According to LDA, TaNb2C3 (Immm, No. 71) (ε_biax = +1% in the (001) plane) has a cell length a of 3.159 Å, a b lattice parameter of 4.466 Å, a unit cell dimension c of 9.325 Å, a ρ of 10.17 g cm⁻³, an average distance from each atom to its closest neighbor of 2.212 Å and a shortest Ta–neighbor distance in the first coordination shell of 2.202 Å. At the PBE level, Ti2NCl (P-6m2, No. 187) shows a cell length a of 2.994 Å, a unit cell dimension c of 6.449 Å, a ρ of 4.815 g cm⁻³ and an average distance from each atom to its closest neighbor of 2.271 Å. At the PBE level, GaAlO3 (R3c, No. 161) (ε_biax = -0.8% in the (0001) plane) shows a cell length a of 4.897 Å, a unit cell dimension c of 13.40 Å, a ρ of 5.179 g cm⁻³, an average distance from each atom to its closest neighbor of 1.892 Å, a shortest Ga–neighbor distance in the first coordination shell of 1.928 Å and a maximum distance from Ga to its first-shell neighbors of 2.111 Å. At the PBEsol level, SrPb (Cmcm) shows a cell length a of 5.038 Å, a b lattice parameter of 12.19 Å, a unit cell dimension c of 4.612 Å, a ρ of 6.913 g cm⁻³ and an average distance from each atom to its closest neighbor of 3.262 Å. When it is measured, a = 5.018, b = 12.23, c = 4.648 Å (diffraction, on the paper's own axes). At the PBE level, LaMnO3 (Pm-3m, No. 221) shows a cell length a of 3.913 Å, a ρ of 6.704 g cm⁻³ and an average distance from each atom to its closest neighbor of 2.118 Å. Experiment gives LaMnO3 (Pnma) a density of 6.84 g/cm³. At the PBE level, S (C2/m) (remark: doubtful) shows a cell length a of 7.076 Å, a unit cell dimension c of 4.801 Å and an average of the 6 shortest interatomic distances from the S site of 2.790 Å. At the PBE+D3(BJ) level, Bi2S3 (Pnma, No. 62) (uniaxial strain ε = -2% along [010]) shows a cell length a of 11.21 Å, a b lattice parameter of 3.897 Å, a unit cell dimension c of 11.02 Å, a ρ of 7.094 g cm⁻³, an average distance from each atom to its closest neighbor of 2.686 Å and a shortest Bi–neighbor distance in the first coordination shell of 2.651 Å. In the lab, Bi2S3 (Pnma) shows a = 11.345, b = 3.994, c = 11.193 Å (diffraction, on the paper's own axes). In the lab, unstrained Bi2S3 (Pnma) shows a density of 6.7 g/cm³. According to PBEsol, CuAlW2O8 (C2/c, No. 15) has a cell length a of 9.070 Å, a b lattice parameter of 11.22 Å, a unit cell dimension c of 4.900 Å, a ρ of 7.810 g cm⁻³, an average distance from each atom to its closest neighbor of 1.874 Å and an interaxial angle β in the conventional cell of 90.32 degrees. At the PBE level, TaSbO5 (I4mm, No. 107) (pressure: 10 GPa) shows a cell length a of 5.298 Å, a unit cell dimension c of 8.701 Å, a ρ of 5.203 g cm⁻³, an average distance from each atom to its closest neighbor of 1.872 Å, a shortest Ta–neighbor distance in the first coordination shell of 1.815 Å and a maximum distance from Ta to its first-shell neighbors of 1.907 Å. At the r2SCAN level, ordered GaP0.2Sb0.8 (P4/mmm, No. 123) (pressure: 4.5 GPa) shows a cell length a of 3.520 Å, a ρ of 7.117 g cm⁻³, an average distance from each atom to its closest neighbor of 2.905 Å, a shortest Sb–neighbor distance in the first coordination shell of 3.007 Å, a maximum distance from Sb to its first-shell neighbors of 3.520 Å and a change in cell volume of -6.897 %. According to r²SCAN+D3(BJ), Hf2TiSe6 (P-3m1, No. 164) has a cell length a of 3.686 Å, a unit cell dimension c of 18.39 Å, a ρ of 6.744 g cm⁻³ and an average distance from each atom to its closest neighbor of 2.627 Å. At the PBEsol level, ScInO3 (R32, No. 155) (uniaxial strain ε = -0.5% along [1-100]) shows a cell length a of 5.382 Å, a unit cell dimension c of 14.47 Å, a ρ of 5.682 g cm⁻³, an average distance from each atom to its closest neighbor of 2.090 Å, a shortest Sc–neighbor distance in the first coordination shell of 2.063 Å and a maximum distance from Sc to its first-shell neighbors of 2.184 Å. At the PBE level, Cs2PdI2F4 (C2/m, No. 12) (ε_biax = -1.2% in the (010) plane) shows a cell length a of 10.75 Å, a b lattice parameter of 7.379 Å, a unit cell dimension c of 8.714 Å, a ρ of 4.165 g cm⁻³, an average distance from each atom to its closest neighbor of 2.403 Å and a shortest I–neighbor distance in the first coordination shell of 2.858 Å. According to r2SCAN, ordered Sn1.5Ge0.5SiN4 (Pm, No. 6) has a cell length a of 8.131 Å, a b lattice parameter of 3.173 Å, a unit cell dimension c of 8.343 Å, a ρ of 5.253 g cm⁻³, an average distance from each atom to its closest neighbor of 1.841 Å and an interaxial angle β in the conventional cell of 118.7 degrees. At the PBE+D3(BJ) level, epsilon-InSe shows a cell length a of 4.024 Å, a unit cell dimension c of 16.56 Å, a ρ of 5.543 g cm⁻³, an average distance from each atom to its closest neighbor of 2.655 Å, a shortest In–neighbor distance in the first coordination shell of 2.655 Å and a maximum distance from In to its first-shell neighbors of 2.782 Å. When it is measured, a = 4.005, c = 16.64 Å (X-ray diffraction). When InSe (phase not stated) is measured, the density is 5.55 g/cm³. According to PBE, ordered Cd0.5Mg0.5S0.5Se0.5 (P3m1, No. 156) has a cell length a of 4.214 Å, a unit cell dimension c of 13.69 Å, a ρ of 3.907 g cm⁻³, an average distance from each atom to its closest neighbor of 2.563 Å, a shortest Cd–neighbor distance in the first coordination shell of 2.564 Å and a maximum distance from Cd to its first-shell neighbors of 2.634 Å. At the PBEsol level, InGaPAs (Pm) (-3% biaxial strain in the (100) plane) shows a cell length a of 7.164 Å, a b lattice parameter of 3.944 Å, a unit cell dimension c of 6.870 Å, a ρ of 5.257 g cm⁻³, an average distance from each atom to its closest neighbor of 2.405 Å and a shortest In–neighbor distance in the first coordination shell of 2.486 Å. According to PBE, ordered Sn0.5Ge0.25Si0.25 (C2/m, No. 12) (ε_biax = +4.5% in the (100) plane) has a cell length a of 13.97 Å, a b lattice parameter of 4.507 Å, a unit cell dimension c of 7.940 Å, a ρ of 4.568 g cm⁻³, an average distance from each atom to its closest neighbor of 2.599 Å and a shortest Sn–neighbor distance in the first coordination shell of 2.726 Å. At the PBEsol level, Sc2O3 (R3m) (-2.4% uniaxial strain along [11-20]) shows a cell length a of 3.405 Å, a unit cell dimension c of 18.30 Å, a ρ of 3.815 g cm⁻³, an average distance from each atom to its closest neighbor of 2.034 Å, a shortest Sc–neighbor distance in the first coordination shell of 1.955 Å and a maximum distance from Sc to its first-shell neighbors of 2.311 Å. Experiment gives unstrained Sc2O3 (cubic, Ia-3) a density of 3.864 g/cm³ (298 K). According to r2SCAN, ordered GeS0.375Se0.25Te0.375 (C2/m, No. 12) has a cell length a of 26.83 Å, a b lattice parameter of 4.018 Å, a unit cell dimension c of 7.066 Å, a ρ of 5.340 g cm⁻³, an average distance from each atom to its closest neighbor of 2.635 Å and an interaxial angle β in the conventional cell of 95.96 degrees. At the r2SCAN level, antifluorite Li2Te (pressure: 0.5 GPa) shows a cell length a of 6.465 Å, a ρ of 3.478 g cm⁻³, an average distance from each atom to its closest neighbor of 2.799 Å, a shortest Li–neighbor distance in the first coordination shell of 2.799 Å, a maximum distance from Li to its first-shell neighbors of 2.799 Å and a change in cell volume of -1.578 %. When Li2Te (fluorite, Fm-3m) at ambient pressure is measured, a = 6.5 Å (X-ray diffraction) and the density is 3.39 g/cm³ (X-ray). According to PBEsol, MnBi2Se4 (C2/m, No. 12) (ε_biax = -1% in the (001) plane) has a cell length a of 12.93 Å, a b lattice parameter of 3.981 Å, a unit cell dimension c of 15.14 Å, a ρ of 7.420 g cm⁻³, an average distance from each atom to its closest neighbor of 2.681 Å and a shortest Mn–neighbor distance in the first coordination shell of 2.544 Å. Measurements on MnBi2Se4 (C2/m) find a = 13.319, b = 4.07, c = 15.179 Å (powder, X-ray diffraction, on the paper's own axes). At the PBEsol level, Fe8PtNi3 (P-3m1, No. 164) (uniaxial strain ε = +0.75% along [0001]) shows a cell length a of 2.539 Å, a unit cell dimension c of 25.01 Å, a ρ of 9.728 g cm⁻³, an average distance from each atom to its closest neighbor of 2.500 Å, a shortest Fe–neighbor distance in the first coordination shell of 2.487 Å and a maximum distance from Fe to its first-shell neighbors of 2.690 Å. At the PBEsol level, MoCSi (I4mm, No. 107) (ε_biax = +1.6% in the (001) plane) shows a cell length a of 2.922 Å, a unit cell dimension c of 8.225 Å, a ρ of 6.432 g cm⁻³, an average distance from each atom to its closest neighbor of 2.243 Å, a shortest C–neighbor distance in the first coordination shell of 2.186 Å and a maximum distance from C to its first-shell neighbors of 2.186 Å. At the PBE level, orthorhombic ZnSiN2 (Pna2_1, No. 33) (ε_biax = -1% in the (010) plane) shows a cell length a of 5.230 Å, a b lattice parameter of 6.355 Å, a unit cell dimension c of 5.021 Å, a ρ of 4.834 g cm⁻³, an average distance from each atom to its closest neighbor of 1.823 Å and a shortest N–neighbor distance in the first coordination shell of 1.744 Å. As measured, ZnSiN2 (Pna21) has a = 5.246, b = 6.28, c = 5.022 Å (powder XRD, on the paper's own axes). According to PBE, GeSi5 (P3m1, No. 156) (pressure: 2 GPa) has a cell length a of 3.869 Å, a unit cell dimension c of 18.92 Å, a ρ of 2.885 g cm⁻³, an average distance from each atom to its closest neighbor of 2.356 Å, a shortest Ge–neighbor distance in the first coordination shell of 2.381 Å and a maximum distance from Ge to its first-shell neighbors of 2.404 Å. At the PBE level, ReCo2Si7 (Cmcm) shows a cell length a of 3.248 Å, a b lattice parameter of 8.371 Å and a unit cell dimension c of 19.89 Å. According to PBE, AlB2-type ScB2 (P6/mmm) (at 3 GPa) has a cell length a of 3.130 Å, a unit cell dimension c of 3.506 Å, a ρ of 3.717 g cm⁻³, an average distance from each atom to its closest neighbor of 2.044 Å, a shortest Sc–neighbor distance in the first coordination shell of 2.518 Å and a maximum distance from Sc to its first-shell neighbors of 2.518 Å. In experiments on ScB2 (AlB2 type, P6/mmm) at ambient pressure, the density is 3.67 g/cm³ (298 K). In experiments on ScB2 (P6/mmm) at ambient pressure, a = 3.15, c = 3.52 Å (diffraction). According to PBEsol, Ti3Ta5C4 (P3m1, No. 156) (uniaxial strain ε = -1.5% along [0001]) has a cell length a of 3.054 Å, a unit cell dimension c of 19.31 Å, a ρ of 11.67 g cm⁻³, an average distance from each atom to its closest neighbor of 2.271 Å, a shortest Ta–neighbor distance in the first coordination shell of 2.135 Å and a maximum distance from Ta to its first-shell neighbors of 3.054 Å. At the r2SCAN level, RuRh (C2) (at 12 GPa) shows a cell length a of 8.027 Å, a b lattice parameter of 4.633 Å, a unit cell dimension c of 5.015 Å, a ρ of 12.86 g cm⁻³, an average distance from each atom to its closest neighbor of 2.618 Å and a shortest Ru–neighbor distance in the first coordination shell of 2.616 Å. At the PBE level, TmFe6Au3Al (R-3c, No. 167) shows a cell length a of 7.493 Å and a unit cell dimension c of 22.79 Å. At the rev-vdW-DF2 level, ordered SnCdSe0.5Te1.5 (Pmm2, No. 25) (uniaxial strain ε = -1.2% along [001]) shows a cell length a of 4.344 Å, a b lattice parameter of 12.35 Å, a unit cell dimension c of 4.287 Å, a ρ of 6.670 g cm⁻³, an average distance from each atom to its closest neighbor of 2.997 Å and a shortest Sn–neighbor distance in the first coordination shell of 2.932 Å.